ordered Hg₀.₅Zn₀.₅Se₀.₅Te₀.₅ (space group P3m1, No. 156) | WC | K0 52 GPa
Co3InAlO6 (space group Cm) | PBE+U | cell volume per atom 11.8 Å3/atom
indium phosphide | PBE+D3 (remark: doubtful) | ε(0) 15.3; vs experimental value: static permittivity 12.4 (300 K)
tetragonal SrTiO3 (space group I4/mcm) | MACE-MPA-0 (machine-learned potential) (remark: without LO-TO splitting) | highest-frequency Γ mode without LO–TO splitting 801 cm⁻¹; vs experimental value: SrTiO3 (cubic perovskite, Pm-3m): highest zone-centre phonon 546 cm⁻¹ (earlier experimental reports)
InSe, sheet, +1% biaxial strain in its plane | PET-OMat-S (machine-learned potential) | ΔE vs. the undeformed cell 1.115 meV/atom | mean in-plane 2D stress (positive = tensile) 0.303 N/m
ScBiSb₂Te₆, nanosheet | HSE06 (remark: doubtful) | electron affinity 4.44 eV
VNiSi₄ (space group R3̄m, No. 166), fixed TiNiSi₄ cell | PBE | near-Fermi-level density of states (DOS, window half-width ≈ 0.2 eV) 0.547 states/eV per atom
cobalt trifluoride (space group R3̄c, No. 167), +5.4% shear, axes [112̄0] and [0001] | PBE | degree of spin polarisation around EF -56.93 % | largest local magnetic moment (spin contribution) 1.880 Bohr magnetons | ΔE vs. the undeformed cell 6.217 meV/atom | shear component of the stress tensor 3.113 GPa; vs experimental value: unstrained CoF3 (rhombohedral VF3 type, R-3c): ordered moment 4.4 μB (for Co, neutron diffraction)
Mn₂AuZn (space group P4/mmm, No. 123), +2% uniaxial strain parallel to [110] | PBEsol | mean strain normal to the load axis -0.529 %
PdNiSn2 (space group Pmc21), -3% uniaxial strain along [010] | PBEsol | maximum first-shell bond length around tin 2.858 Å | mean strain normal to the load axis 1.123 %
Bi₂Sb₄Se₂Te₇ (space group Cm, No. 8) | PET-MAD-S 1.6+D3(BJ) (machine-learned potential) | cell volume per atom 32.2 Å3/atom
BaAg₂In (space group R3̄m, No. 166) | PBEsol | computed bandgap energy 0.00 eV